DFT results

| formula | space group | functional | remark | result | experiment |
|---|---|---|---|---|---|
| LaAu2 | No. 191 | r²SCAN | - | density 12.14 g/cm³; E_hull (compound itself excluded from the hull) -50 meV per atom; atomization energy per atom 4.48 eV per atom; DOS at the Fermi level 0.72 per eV per atom | - |
| LaAu2Ga | No. 63 | GGA-PBE | - | enthalpy of formation -0.7 eV per atom | - |
| K2GdCuMo2O10 | No. 2 | r²SCAN | - | incompressibility 43 GPa; shear modulus μ 21 GPa; modulus of elasticity 54 GPa | - |
| KHg4F5 | I4/mmm | r²SCAN | - | calculated bandgap 0.5 eV | - |
| rock-salt lithium bromide | No. 225 | GGA-PBE | - | enthalpy of formation -1.5 eV per atom | formation enthalpy -350.2 kJ/mol (298 K, thermochemical tables) |
| Li3Ni2CoO6 | C2 | r²SCAN | - | V/N 8 Å^3/atom | - |
| CuNb2S4 | No. 26 | GGA-PBE | - | enthalpy of formation -1.0 eV per atom | - |
| Pu2RuAg | P4/mmm | GGA-PBE | - | density 13.33 g/cm³; E_hull (compound itself excluded from the hull) 30 meV per atom; atomization energy per atom 4.08 eV per atom; DOS at the Fermi level 2.35 per eV per atom | - |
| CsFe3O4 | No. 141 | r²SCAN+U | - | largest atomic magnetic moment 3.70 μB; saturation magnetic polarisation Js 0.00 T; FM stabilisation energy against the most favourable competing order -158 meV per magnetic atom | - |
| scheelite erbium vanadate | - | GGA-PBE | - | density 6.62 g/cm³; E_hull (compound itself excluded from the hull) 47 meV per atom | - |
| W2Co3Si | No. 194 | r²SCAN | the magnetic order is undecided | largest atomic magnetic moment 0.22 μB; saturation magnetic polarisation Js 0.12 T; magnitude of the spin polarisation P at the Fermi energy 19 %; FM stabilisation energy against the most favourable competing order 2 meV per magnetic atom | - |
| Ni3Rh4Cu | No. 115 | GGA-PBE | - | V/N 13 Å^3/atom | - |
| TlMn2F6 | No. 225 | r²SCAN | - | shear modulus μ 37 GPa; modulus of elasticity 97 GPa | - |
| Ca2NiSn2 | No. 12 | r²SCAN | - | density 5.08 g/cm³; E_hull (compound itself excluded from the hull) 0 meV per atom; atomization energy per atom 3.67 eV per atom; DOS at the Fermi level 0.48 per eV per atom | - |
| La2Ga2Br | No. 166 | GGA-PBE | - | V/N 27 Å^3/atom | - |
| Li6CuO2(O2)4 | No. 8 | GGA-PBE | - | V/N 9 Å^3/atom | - |